At the HSE06 level, Ge2SbBiTe5 (P3m1) shows a computed E_gap of 0.6 eV.
According to rev-vdW-DF2, PtCo3Ge2Si2 (Pm) (at 6 GPa) has a computed E_gap of 0.0 eV.
At the GW (G0W0 from PBE) level, Pb2HfTiO6 (P4mm, no. 99) shows a computed E_gap of 3.6 eV.
At the GLLB-SC level, MgZnO2 (P3m1) (+2.4% biaxial strain in the (0001) plane) shows a computed E_gap of 3.8 eV. Experiment gives MgZnO2 (alloy, P63mc) a band gap of 4.5 eV (film).
According to HSE06, a 2D sheet of CoCl2 has a computed E_gap of 3.9 eV.
At the GLLB-SC level, Sr3ZrTi2O9 (P-3m1) (+1.5% biaxial strain in the (11-20) plane) shows a computed E_gap of 4.3 eV.
At the HSE06@PBE level, In3AlN4 (C2/m) (+2% uniaxial strain along [001]) shows a computed E_gap of 1.5 eV.
According to RPBE, SiO2 (P6222) has a computed E_gap of 5.6 eV. Experimentally, SiO2 (amorphous, fused silica) has a band gap of 9.0 eV (298 K).
According to PBEsol, InGa2As2P (P3m1, no. 156) has a computed E_gap of 0.0 eV.
At the HSE03 level, GeSnO4 (P321) shows a computed E_gap of 3.7 eV.
At the AM05 level, CoPd3Ni2Si3 (I-4m2, no. 119) (at 6 GPa) shows a computed E_gap of 0.0 eV.
According to PBE+SOC, ordered Cd0.5Zn0.5S (P3m1, no. 156) (+1% uniaxial strain along [0001]) has a computed E_gap of 1.4 eV.